When trigonal AlY<sub>2</sub>N<sub>3</sub> (space group P-3m1) (at 8 GPa) is calculated with WC, the volume is 12 Å³ per atom.

When orthorhombic VGaO<sub>4</sub> (space group Cmmm) is calculated with rSCAN, the hole mass (harmonic mean over directions) is 1.734 m_e.

We ran PET-OMat-S (machine-learned potential) on tetragonal Al<sub>2</sub>AgCo (space group P4/mmm) ((001) in-plane biaxial strain of -2%) and found that its energy relative to the unstrained cell is 5.244 meV/atom and its mean in-plane stress, positive in tension is -2.730 GPa.

We ran r2SCAN+D3(BJ) on CdHgBr4 (space group P-4m2) (+0.75% biaxial strain in the (001) plane) and found that its theoretical band gap is 2.1 eV.

We ran SevenNet-0 (machine-learned potential) on hexagonal FeHfGe (space group P-62m) and found that its volume is 15 Å³ per atom.

When EuMg2Bi2 (P-3m1) is measured, the band gap is 0.3 eV (powder, thermal gap from Arrhenius fit of intrinsic resistivity). When EuMg2Bi2 (space group P-3m1) is calculated with PBE, the theoretical band gap is 0.0 eV.

We ran PET-MAD-S 1.6 (machine-learned potential) on NbP (space group I41md) (-1.5% uniaxial strain along [001]) and found that its lowest optical phonon at the zone centre (negative if imaginary) is 180.2 cm⁻¹.

We ran rSCAN on wurtzite InAs and found that its lowest optical phonon at the zone centre (negative if imaginary) is 42.66 cm⁻¹.

We ran HSE03 on tetragonal TiZrLaKO<sub>6</sub> (space group I-4) ((001) in-plane biaxial strain of +3%, no out-of-plane cell relaxation) and found that its theoretical smallest direct gap is 3.560 eV.

As measured, CrSrO3 (Pm-3m) has a bulk modulus of 178 GPa (perovskite, 298 K, high-pressure x-ray diffraction). When cubic perovskite CrSrO<sub>3</sub> is calculated with PET-OMat-S (machine-learned potential), the bulk modulus is 153 GPa.

We ran optB86b-vdW on monoclinic Ge<sub>4</sub>SeTe<sub>3</sub> (space group C2/m) (remark: doubtful: it includes the strain energy of another functional's geometry) and found that its energy of formation is -0.2 eV per atom.

When cubic perovskite TiBaO<sub>3</sub> is calculated with WC (remark: doubtful), the hole mass (harmonic mean over directions) is 1.102 m_e.

We ran PBE on orthorhombic WZrMn<sub>2</sub>O<sub>8</sub> (space group Amm2) and found that its lattice constant a is 6.543 Å, its lattice constant b is 5.912 Å, its lattice constant c is 8.600 Å, its density is 5.121 g/cm³ and its mean distance to the nearest neighbour is 1.837 Å.

When tetragonal ZrHfSe<sub>4</sub> (space group I-4m2) is calculated with HSE06 (remark: doubtful: the step to a band edge, which was taken from another method's bands, may not hold here), the theoretical band gap is 0.5 eV.

When cubic AlSc<sub>3</sub>N<sub>4</sub> (space group Pm-3m) is calculated with PBE, the energy of formation is -1.6 eV per atom.

When monoclinic In4GaAlN6 (space group Cm) is calculated with PET-OMAD-S (machine-learned potential), the volume is 14 Å³ per atom.